InN [No. 216], -2.4% biaxial strain parallel to (001)
functional: DFT (r2SCAN)
E(ε) − E(0): 8.524 meV atom⁻¹
mean in-plane normal stress in the tension-positive convention: -3.620 GPa

B4InN5 [No. 44]
functional: DFT (r2SCAN)
orientationally averaged effective hole mass (harmonic average): 1.029 m_e

YbNi4Cd [F-43m], -3% biaxial strain in the (111) plane
functional: OFR2
V/N: 13 A^3/atom

Ge4PbSn [No. 156]
functional: DFT-PBEsol
DOS within ~0.2 eV of E_F: 0.132 states/eV per atom
Voigt–Reuss–Hill shear modulus: 27.74 GPa
E_VRH: 70.50 GPa
c11: 91.02 GPa
c12: 32.35 GPa
c13: 29.17 GPa

Cd2O6PY [No. 148]
functional: hybrid DFT (HSE06)
calculated minimum direct band gap: 3.668 eV

Ti2Co [I4/mcm]
functional: PET-OMat-S (machine-learned potential)
V/N: 15 A^3/atom
experimental value: Ti2Co (Fd-3m): volume = 12.70 Å³/atom (diffraction)

SSeSi [No. 12], -4.5% biaxial strain parallel to (001)
functional: rVV10
V/N: 24 A^3/atom

AgAl3Ti2 [No. 156]
functional: EAM (force field)
bulk modulus: 81 GPa

AlLa2Y [I-4m2]
functional: PET-MAD-S 1.6 (machine-learned potential)
remark: doubtful: the cell is unstable against strain in DFT
c44: 21.81 GPa
ν_H: 0.295
polycrystalline longitudinal sound velocity: 3.619 km/s
transverse acoustic velocity v_T in polycrystalline form: 1.951 km/s
Debye temperature from elastic constants: 211.0 K

GaAl2Sb3 [Imm2]
functional: r2SCAN+SOC
E_f: -0.3 eV atom⁻¹

BaCaTe3Zn [No. 63], [001], [100] shear strain component = +6.75%
functional: TM
calculated bandgap: 1.3 eV

Ca2Al7GaO14 [P1]
functional: r2SCAN+D3(BJ)-ATM
remark: doubtful: it includes the strain energy of another functional's geometry
mixing energy relative to CaGa4O7 and CaAl4O7 in the C2/c structure: 0.776 meV atom⁻¹

BaSSeSn [No. 25]
functional: DFT (r2SCAN)
E_f: -1.4 eV atom⁻¹

AuCuGa2O4 [No. 187]
functional: DFT-PBEsol
remark: without LO-TO splitting
highest Γ-point phonon frequency: 726 cm^-1

Al2Se5 [I4/m]
functional: hybrid DFT (HSE06)
calculated bandgap: 2.4 eV

Al5As2Sb3 [No. 166]
functional: MACE-MPA-0 (machine-learned potential)
Voigt–Reuss–Hill shear modulus: 28.65 GPa
E_VRH: 74.25 GPa
c11: 95.53 GPa
c12: 39.07 GPa
c13: 47.28 GPa
c33: 86.72 GPa